Computed values

Compound; Symmetry; Case; experimental value; Functional; Remark; Result
strontium magnesium fluoride SrMg2F6; P-31m; -; -; HSE; -; calculated minimum direct band gap 9.462 eV
rutile-type iridium oxide; -; Ir-site Er, 1 out of 8; -; GGA-PBEsol; -; "lattice parameter a 4.542 Å; c-axis length 3.176 Å; ⟨d_NN⟩ (dopant site, 6-fold coordination) 2.124 Å; relative change in volume per atom 3.892 %"
LiHTe; Pmc21; -; -; SevenNet-0 (machine-learned potential); -; enthalpy of formation -0.4 eV/atom
Sr2Fe3O3Se2; Pbam; Se-site As, 1 out of 8; -; WC; doubtful: it includes the strain energy of another functional's geometry; ΔE_sub 1.2 eV
Pd6Sb2P; P31m; neutral Pd vacancy (12-fold site), 27-atom host supercell, chemical potentials taken from the elemental phases; -; PET-MAD-S 1.6 (machine-learned potential); -; formation enthalpy 0.8 eV
ordered Sc1.5In0.5N; P63/mmc; -; -; AM05; doubtful: it includes the strain energy of another functional's geometry; enthalpy of formation -1.7 eV/atom
ordered Zr0.25Ti0.75O2; Cm; -; -; GGA-PBEsol; -; energy of mixing ΔE_mix (reference states: TiO2 and ZrO2, both in space group C2/m) 15.19 meV/atom
intermetallic LaPd7; Fm-3m; -; -; r2SCAN+SOC; -; electronic DOS in a window of about ±0.4 eV centered on the Fermi energy 1.005 states/eV per atom
intermetallic ZrAgZn2; Fm-3m; Zn-site Mg, 1 out of 16; -; HISS; -; electronic DOS in a window of about ±0.4 eV centered on the Fermi energy 0.327 states/eV per atom
intermetallic Ti2Pd3Au4; C2/m; -; -; r²SCAN; -; "crystallographic density D_x 13.91 g/cm3; average nearest-neighbor distance ⟨d_NN⟩ 2.733 Å; lattice parameter a 9.133 Å; b-axis length 3.918 Å; c-axis length 8.555 Å; β angle of the conventional unit cell 110.2 deg"
osmium disilicide (OsSi2); Cmce; -; formation enthalpy = -24.6 kcal/mol (298 K); r2SCAN+rVV10; -; enthalpy of formation -0.5 eV/atom
Mo2Si5C7; R3m; Mo-site In (site 2 of 2), x_In = 25%; -; r2SCAN+SOC; -; electronic DOS in a window of about ±0.4 eV centered on the Fermi energy 0.208 states/eV per atom
cobalt digermanide (CoGe2); -; thin film exposing the (100) face, approx. thickness 7 Å, Pt instead of the outermost Co; -; HISS+SOC; -; calculated bandgap 0.0 eV
BeO; F-43m; Cl substituting for O, 1 in 27; -; r2SCAN+D3(BJ)-ATM; doubtful; "net spin magnetisation per cell 0.354 μ_B; maximum local spin moment 0.004 μ_B"
L12 AuCu3; Pm-3m; -; volume = 13.08 Å³/atom (diffraction); GGA-PBEsol; -; cell volume per atom 13 A^3/atom
La6IrRhO14; C2/m; -; -; HSE; doubtful; cell volume per atom 14 A^3/atom
Mn2Fe3Ga3; Pmmm; neutral C interstitial, 32-atom cell; -; GGA-PBEsol; doubtful; net spin magnetisation per cell 40.64 μ_B
SrPt4As6; C2/c; S substituting for As (site 1 of 3), 1 in 24; -; MS0; doubtful: it includes the strain energy of another functional's geometry; ΔE_sub 0.9 eV
ordered AlAs0.8Sb0.2; Imm2; neutral As vacancy (site 1 of 2), 30-site supercell; -; DD-r2SCANH; doubtful; "net spin magnetisation per cell 0.500 μ_B; maximum local spin moment 0.048 μ_B"
intermetallic CuZn15; P-6m2; Zn-site Ga (site 1 of 5), 1 out of 45; -; HSE; doubtful; electronic DOS in a window of about ±0.4 eV centered on the Fermi energy 0.152 states/eV per atom
ordered Sn0.1Ge0.3Si0.6; I-4m2; Si-site In (next to 2 Ge and 2 Si), 1 out of 30; -; SCAN+rVV10; doubtful: it includes the strain energy of another functional's geometry; ΔE_sub 0.8 eV
Cu2HfSSe2; P-1; -; -; r²SCAN; -; "lattice parameter a 3.823 Å; b-axis length 6.795 Å; c-axis length 9.589 Å"
intermetallic Hf2ZrNi; P4/mmm; Hf-site Ti, 1 out of 16; -; r2SCAN+SOC; -; electronic DOS in a window of about ±0.4 eV centered on the Fermi energy 0.944 states/eV per atom
Ir2Ni; -; (001) film, about 12 Å thick ({110} on the underlying cubic axes), with Rh for the outermost Ir; -; rev-vdW-DF2; -; work function 4.5 eV